Simulation summary

Q: What does r²SCAN+D3(BJ) give for C8H4Cl2N2 [C2/c]?
A: The lattice parameter a is 3.803 Å, the lattice constant b is 18.83 Å, the c lattice constant is 10.73 Å, the calculated density is 1.728 g/cm^3, the average nearest-neighbor distance is 1.251 Å and the conventional unit cell angle β is 95.28 °.
Experiment gives it a = 3.828, b = 18.905, c = 10.887 Å (120 K, X-ray diffraction, on the paper's own axes).

Task: estimate the r2SCAN meta-GGA result for In2Ga2S5Se [C2].
Answer: lattice parameter a 11.19 Å, lattice constant b 6.436 Å, c lattice constant 6.921 Å, calculated density 4.859 g/cm^3, average nearest-neighbor distance 2.484 Å and conventional unit cell angle β 123.4 °

Q: What does r²SCAN+D3(BJ) give for Ni2Se3S [C2/m] (+0.75% biaxial strain in the (010) plane)?
A: The lattice parameter a is 11.59 Å, the lattice constant b is 3.481 Å, the c lattice constant is 11.52 Å, the calculated density is 6.160 g/cm^3, the average nearest-neighbor distance is 2.333 Å and the shortest Ni–neighbor distance in the first coordination shell is 2.250 Å.

Q: What does DFT (PBEsol) give for K2NaUCl6 [Fm-3m]?
A: The lattice parameter a is 10.74 Å, the calculated density is 2.959 g/cm^3 and the average nearest-neighbor distance is 2.903 Å.